1. NaMgBi in P4/nmm: revTPSS average volume per atom 29.0 Å^3/atom
2. Cd₄SSe₃ in R3m: r2SCAN+D3(BJ)+SOC average volume per atom 27.5 Å^3/atom
3. Sn₂FeMn₅ in Amm2, +2.4% equibiaxial strain in (010): PET-OMat-S (machine-learned potential) average volume per atom 14.4 Å^3/atom
4. BiAuCl₄ in C2/m: PBE+D3(BJ) average volume per atom 28.8 Å^3/atom
5. SnO in Pmn2₁: PBE+D3(BJ) average volume per atom 18.5 Å^3/atom [measured: SnO (P4/nmm): volume 17.48 Å³/atom (diffraction)]
6. SnAl₂Zn₃O₈ in Cm: r²SCAN average volume per atom 10.7 Å^3/atom
7. BAlSb₂ in R3m, -1% equibiaxial strain in (0001): r²SCAN average volume per atom 23.4 Å^3/atom
8. Ta3NbAl8 in P3m1: GGA-PBEsol average volume per atom 15.5 Å^3/atom
9. SnCdO₃ in C2/m, -0.8% equibiaxial strain in (100): MACE-MPA-0 (machine-learned potential) average volume per atom 14.0 Å^3/atom
10. InGa5N6 in Cm, +1% biaxial strain in the (001) plane: SevenNet-0 (machine-learned potential) average volume per atom 12.5 Å^3/atom
11. Cd₃ScC in Pm3̄m: GGA-PBE average volume per atom 20.1 Å^3/atom
12. Ge₂Sb₂Se₅ in Cm, +0.8% equibiaxial strain in (010): optB88-vdW average volume per atom 28.2 Å^3/atom
13. InSbO₂ in R3̄m: PET-OMAD-S (machine-learned potential) average volume per atom 16.6 Å^3/atom
14. V₂BiTl₃O₈ in P3̄m1: PBE+U average volume per atom 17.6 Å^3/atom
15. Al₅P₃As₂ in I4̄m2, -2.25% equibiaxial strain in (110): r²SCAN average volume per atom 20.9 Å^3/atom
16. Ba2ZrTiO6 in P4/mmm, +0.75% biaxial strain in the (001) plane: GGA-PBE average volume per atom 14.2 Å^3/atom
17. CuPt-ordered InGaSb2 in R3m: PBE+D3(BJ) average volume per atom 32.4 Å^3/atom
18. La2ZnTiO6 in R-3, -2% biaxial strain in the (0001) plane: CHGNet 0.3.0 (machine-learned potential) average volume per atom 12.4 Å^3/atom [measured: unstrained La2ZnTiO6 (P21/c): volume 12.33 Å³/atom (diffraction)]
19. InCaRbP₂ in P4̄m2: PBEsol+D3(BJ) average volume per atom 31.6 Å^3/atom
20. B20 CoSi: GGA-PBE average volume per atom 10.9 Å^3/atom
21. MgZn2S3 in P3m1: SevenNet-l3i5 (machine-learned potential) average volume per atom 21.2 Å^3/atom
22. Sc₂RhLi in Fm3̄m: DFT-LDA average volume per atom 16.4 Å^3/atom
23. VWSi₂ in Pmm2, +1.2% equibiaxial strain in (010): r2SCAN+rVV10 average volume per atom 13.9 Å^3/atom
24. Sn₃N₄ in P31c: PET-OMAD-S (machine-learned potential) average volume per atom 16.9 Å^3/atom